formula  symmetry  case  functional  mean atomic volume [A^3/atom]  experimental value
orthorhombic Mo13Nb3  Amm2  -2.4% biaxial strain in the (001) plane  DFT (r2SCAN)  15.6  -
monoclinic FePTe  P21/c  -  DFT-PBEsol  16.1  -
hexagonal Ga2La  P6/mmm  -  DFT-PBEsol  23.1  volume = 23.72 Å³/atom (293 K, diffraction)
rhombohedral Li4CaAs2  R-3m  -  SevenNet-0 (machine-learned potential)  18.2  -